First-principles data

PBEsol run on IrNiGe2Si2 in R-3m finished: cell volume per atom = 15.2 Å³ per atom
r2SCAN run on silver gold nickel antimonide AgAuNiSb in P3m1 finished: cell volume per atom = 18.4 Å³ per atom
r2SCAN run on intermetallic Pd12AuSn3 in P4/mmm finished: cell volume per atom = 16.0 Å³ per atom
PBEsol run on HgSiSe in P3m1 finished: cell volume per atom = 21.5 Å³ per atom
r2SCAN run on barium osmium phosphide Ba2OsP2 in I4/mmm, P = 1 GPa finished: cell volume per atom = 30.3 Å³ per atom
PBEsol run on calcium bismuth oxide Ca7Bi3O2 in I4/mmm, +0.8% equibiaxial strain in (001) finished: cell volume per atom = 24.6 Å³ per atom
SevenNet-l3i5 (machine-learned potential) run on Ba6Cr3O14 in P3 finished: cell volume per atom = 18.3 Å³ per atom
optPBE-vdW run on intermetallic Hf2ReMn3 in R-3m finished: cell volume per atom = 15.1 Å³ per atom
optB88-vdW run on chromium cobalt sulfide CrCo3S4 in P-43m, +2% equibiaxial strain in (001) finished: cell volume per atom = 17.3 Å³ per atom
SevenNet-l3i5 (machine-learned potential) run on rhombohedral BiFeO3 in R3c finished: cell volume per atom = 12.9 Å³ per atom [experiment: volume = 12.47 Å³/atom (295 K, diffraction)]
MACE-MPA-0 (machine-learned potential) run on AlBSb2 in R3m, +1.5% equibiaxial strain in (10-10) finished: cell volume per atom = 24.2 Å³ per atom
PBEsol run on indium tin nitride In2SnN in P6_3/mmc finished: cell volume per atom = 19.7 Å³ per atom
PET-OMat-S (machine-learned potential) run on Au2InAsSe4 in I-4 finished: cell volume per atom = 28.5 Å³ per atom
PBEsol run on Cr5Al2CN2 in R-3m, spin-polarized, FM finished: cell volume per atom = 10.3 Å³ per atom
WC run on intermetallic Hf3TaFe4 in P4/mmm finished: cell volume per atom = 14.8 Å³ per atom
r²SCAN+rVV10 run on PbS in I4/mmm finished: cell volume per atom = 28.5 Å³ per atom [experiment: PbS (Fm-3m): volume = 25.91 Å³/atom (150 K, diffraction)]
PBEsol run on Cr3CP in Cmcm, spins ferromagnetic finished: cell volume per atom = 10.2 Å³ per atom
rVV10 run on Ta3ReS6Se2 in Imm2 finished: cell volume per atom = 20.2 Å³ per atom
PBEsol run on FePO in P2_1/c finished: cell volume per atom = 10.4 Å³ per atom
r2SCAN run on Li2ThBi2 in P-3m1, at 1 GPa finished: cell volume per atom = 28.0 Å³ per atom
PBEsol run on Ge2Bi2Te5 in Cm finished: cell volume per atom = 31.1 Å³ per atom
r2SCAN run on titanium niobium tungsten carbide Ti2NbWC3 in Cm, +2.4% equibiaxial strain in (001) finished: cell volume per atom = 12.1 Å³ per atom
r2SCAN run on Sr2SiS4 in P21/m finished: cell volume per atom = 24.6 Å³ per atom
r2SCAN run on CsRb2RhO4 in I-4m2 finished: cell volume per atom = 20.7 Å³ per atom
PBEsol run on manganese iron silicide MnFe14Si in Cmmm, uniaxial [100] strain of +0.75% finished: cell volume per atom = 10.8 Å³ per atom
r2SCAN run on BeHg4Se5 in I-4 finished: cell volume per atom = 26.5 Å³ per atom
r2SCAN run on Hf4MgN2Te in P-6m2 finished: cell volume per atom = 17.1 Å³ per atom
r²SCAN+rVV10 run on Zr2Pt2Se5Te3 in Pm, -1.6% uniaxial strain along [100] finished: cell volume per atom = 25.0 Å³ per atom
SevenNet-0 (machine-learned potential) run on intermetallic MgTaCo4Ga2 in P4/mmm finished: cell volume per atom = 12.8 Å³ per atom
GFN1-xTB (tight binding) run on GaAl3SbAs3 in P3m1, +2.4% biaxial strain in the (0001) plane finished: cell volume per atom = 24.0 Å³ per atom
MACE-MPA-0 (machine-learned potential) run on titanium cobalt nickel silicide Ti3Co2NiSi3 in Amm2 finished: cell volume per atom = 13.0 Å³ per atom
r2SCAN run on Y2Ga4ScAlN8 in Amm2 finished: cell volume per atom = 13.1 Å³ per atom